Simulation summary

DFT-PBE run on WMo2Re2S10 (space group Cm), sheet, 1 layer (remark: doubtful: it includes the strain energy of another functional's geometry) finished: formation enthalpy = -0.70 eV/atom
DFT (LDA) run on MgCdZn₂O₄ (010) surface (space group #38), 11.8 Å thick film finished: WF = 5.83 eV
rev-vdW-DF2 run on D019 WIr₃ (0001) surface, 11.0 Å thick film (remark: doubtful: it includes the strain energy of another functional's geometry) finished: surface energy per unit area = 3.10 J/m²
r2SCAN+rVV10 run on Y₂Bi₂Se₃Te₃ (space group #8), nanosheet, 2 layers thick (remark: doubtful) finished: E_vac − E_VBM = 3.85 eV
HSE06@PBE run on Janus SnSSe (space group P3m1), sheet, 1 layer finished: calculated band gap = 1.59 eV; vs experimental value: SnSSe (alloy, P-3m1): band gap 1.59 eV (nanostructure, diffuse reflectance)
PET-OMAD-S (machine-learned potential) run on CdHg₅Zn₂S₄Se₄ (space group #38) finished: Voigt–Reuss–Hill shear modulus = 17.01 GPa, Hill Young's modulus EH = 46.43 GPa, maximum zone-centre vibrational frequency of the computational cell = 276.5 cm-1, enthalpy of mixing ΔH_mix from the Pmm2 end members Cd₃ZnS₂Se₂ and Hg₃ZnS₂Se₂ = 1.037 meV per atom, VRH Poisson's ratio = 0.364, longitudinal wave velocity of the polycrystalline aggregate = 3.385 km s⁻¹
DFT-PBE run on Hf₃CN₂ (space group #139), point defect V_Hf (q = 0) (next to 1 C and 5 N), supercell of 30 atoms finished: average outward displacement of the defect's nearest neighbors = 0.123 angstrom, max. displacement of host atoms = 0.129 angstrom
DFT (r2SCAN) run on Ge₅Si₃ (space group #156), point defect Al_Ge (site 3 of 5), 20% Al doping finished: cell length a = 3.903 angstrom, unit-cell edge length c = 13.25 angstrom, doped-site bond distance d_avg, averaged over the 4 nearest neighbours = 2.495 angstrom, volumetric strain based on volume per atom = 0.879 %
DFT-PBEsol run on CrMo3FeCoB4 (space group Pm) finished: magnetic moment = 0.21 μB per atom
DFT (r2SCAN) run on AlTaO4 (space group I41md), (110) surface, 9.2 Å film finished: electron affinity χ = 4.75 eV
revPBE run on Pb₂SSe (110) surface (space group #123), 6.1 Å thick film finished: calculated minimum direct band gap = 1.571 eV; vs experimental value: bulk PbS0.5Se0.5 (alloy, Fm-3m): band gap 0.33 eV (300 K)
DFT (r2SCAN) run on wurtzite BN (101̄0) surface, 8.8 Å thick film finished: electron affinity χ = 2.23 eV; vs experimental value: BN (cubic, F-43m): electron affinity -0.3 eV
DFT-PBEsol run on BaCd₂Sb₂ (101̄1) surface (space group #164), 3.7 Å thick film finished: avg. NN distance rNN = 2.918 angstrom, distance between the top and bottom atomic planes of the slab = 1.077 angstrom, shortest nearest-neighbor distance = 2.799 angstrom
DFT-PBEsol run on TaAs (space group I41md) finished: cell length a = 3.432 angstrom, unit-cell edge length c = 11.60 angstrom; vs experimental value: a = 3.437, c = 11.646 Å (tetragonal NbAs-type, 300 K, powder XRD)
PW91 run on hexagonal close-packed Ru (112̄0) surface, 9.5 Å thick film (remark: doubtful: it includes the strain energy of another functional's geometry) finished: surface energy per unit area = 3.39 J/m²
PET-MAD-S 1.6 (machine-learned potential) run on Ta₂VSi₆ (001) surface (space group #21), 13.0 Å thick film finished: surface energy per unit area = 2.37 J/m²
HSE06@PBE run on HgZnS₂ (112̄0) surface (space group #156), 7.9 Å thick film finished: calculated band gap = 2.51 eV
RPBE run on Fe₆Sn₃SiGe₂ (space group #156) (remark: doubtful: it includes the strain energy of another functional's geometry) finished: formation enthalpy = 0.08 eV/atom
PBE0@PBE run on rock-salt BaS (space group Fm-3m), (110) surface, 13.7 Å film finished: E_vac − E_VBM = 4.90 eV; vs experimental value: BaS (cubic, Fm-3m): ionisation energy 4.9 eV (298 K, photoelectric threshold)
PBE+D3(BJ) run on MnCl₂ (space group #68), point defect In_Mn, sublattice concentration 1/8 finished: cell length a = 5.502 angstrom, b-axis length = 5.503 angstrom, unit-cell edge length c = 10.26 angstrom, doped-site bond distance d_avg, averaged over the 4 nearest neighbours = 2.597 angstrom, volumetric strain based on volume per atom = 3.843 %
DFT-PBEsol run on GaSe, point defect V_Se (q = 0) in a sheet, supercell of 36 atoms finished: electron affinity χ = 4.65 eV
DFT (r2SCAN) run on Ba2ZrMnO6 (space group P4/mmm) (remark: not the ground state; doubtful: it includes the strain energy of another functional's geometry) finished: formation enthalpy = -3.05 eV/atom
PET-MAD-S 1.6 (machine-learned potential) run on TiV₇Al₄C₄ (space group #6) finished: Voigt–Reuss–Hill shear modulus = 130.8 GPa, Hill Young's modulus EH = 309.2 GPa, VRH Poisson's ratio = 0.182
HSEsol run on Sc₄AlInN₆ (010) surface (space group #12), 14.0 Å thick film finished: E_vac − E_VBM = 3.85 eV
DFT (r2SCAN) run on InAl₂As₂P (space group #156), point defect In_P (q = 0), supercell of 54 atoms (remark: doubtful) finished: calculated largest Eg near the Fermi energy = 0.632 eV
PBE+D3(BJ) run on CaMgCl₄ (space group #12), point defect O_Cl (next to 1 Ca and 2 Mg), sublattice concentration 1/24 finished: calculated largest Eg near the Fermi energy = 4.072 eV, calculated E_LUMO − E_HOMO = 0.958 eV
DFT-PBE run on cubic SnTe finished: bulk modulus B0 = 41 GPa; vs experimental value: bulk modulus 43.5 GPa (cubic, 300 K)
DFT (LDA) run on ZrMoCN (112̄0) surface (space group #156), 7.5 Å thick film finished: density of states within about 0.2 eV of the Fermi energy = 0.556 states/eV per atom
DFT-PBEsol run on Mg₃CdMn₂O₆ (space group #8) finished: mean Mn–neighbor distance (4 nearest neighbors) = 2.033 angstrom
MACE-MPA-0 (machine-learned potential) run on NiAl2 (space group I4/mmm), Ga substituting for Al, 1 in 18 finished: substitution energy E_sub = 0.20 eV
DFT (r2SCAN) run on NiFe (space group C2/m), (100) surface, 8.1 Å film finished: WF = 4.92 eV
BLYP run on anatase HfO₂ (110) surface, 4.2 Å thick film (remark: doubtful: it includes the strain energy of another functional's geometry) finished: surface energy per unit area = 1.81 J/m²